Simulation summary

PET-OMat-S (machine-learned potential) predicts that Co2Pd4Ni3 (space group C2/m) has a volume per atom of 13 A^3/atom.
r2SCAN+D3(BJ) predicts that C12H14N2O2S4 (space group P21/c) has a volume per atom of 11 A^3/atom. Experimentally, it has a volume of 11.36 Å³/atom (296 K, diffraction).